DFT results

alpha-Sc | MS-B86bl | calculated band gap 0.00 eV [experimental value: band gap = 0 eV (a metal, no gap)]